First-principles data

r²SCAN run on Al3CuLiNiZr3 (space group P-62c), at 12 GPa finished: change in volume = -8.350 %
r²SCAN-L run on GeTe2 (germanium ditelluride) (space group P4_12_12) finished: formation energy = 0.01 eV/atom
HSEsol run on anti-Ruddlesden-Popper Sr4Sb2O finished: calculated band gap = 1.45 eV
r²SCAN run on Zr2SrBaO6 (space group Imm2), uniaxial strain ∥ [100]: -1% finished: calculated smallest direct gap = 4.108 eV
HSE06 run on TiMg2GeO6 (space group C2/m) finished: density = 4.700 g/cm³, mean distance to the nearest neighbour = 1.937 Å, lattice constant a = 9.354 Å, lattice constant b = 2.836 Å, lattice constant c = 7.071 Å, β of the conventional cell = 93.04 °
r²SCAN run on NbTiN (space group P4/nmm) finished: density of states within about 0.2 eV of the Fermi level = 0.410 states/eV per atom, shear modulus (Hill average) = 92.28 GPa, Young's modulus (Hill average) = 244.0 GPa, elastic constant C11 = 384.8 GPa, elastic constant C12 = 173.7 GPa, elastic constant C13 = 145.6 GPa
PET-MAD-S 1.6 (machine-learned potential) run on Al3In2As3P2 (space group Imm2) finished: formation energy = -0.53 eV/atom
HSE06+D3 run on GaS (gallium(II) sulfide) (space group R-3m), -1% (10-10) biaxial strain finished: calculated smallest direct gap = 2.730 eV, hole mass (harmonic mean over directions) = 0.488 m_e, energy relative to the unstrained cell = 1.443 meV/atom, mean in-plane stress, positive in tension = -0.555 GPa [experiment: GaS (3-layer polytype, R-3m): band gap 2.55 eV (film, room-temperature photoluminescence)]
r²SCAN run on NpH3 (space group P-3m1), +1.2% biaxial strain in the (0001) plane finished: volume = 10.1 Å³/atom
LDA run on Sn2SrBaSe4 (space group P2/m) (remark: doubtful) finished: hole mass (harmonic mean over directions) = 0.267 m_e
EV93 run on Ag2Sb2MnSe6 (space group C2/c) finished: density of states within about 0.4 eV of the Fermi level = 0.385 states/eV per atom, spin polarisation near the Fermi level = 38.62 %, largest spin moment on one atom = 3.864 μB
r²SCAN run on PtBaP6 (space group C2/m) finished: density = 4.723 g/cm³, mean distance to the nearest neighbour = 2.371 Å, lattice constant b = 8.242 Å, β of the conventional cell = 123.5 °, mean distance from the Ba site to its 6 nearest neighbours = 3.203 Å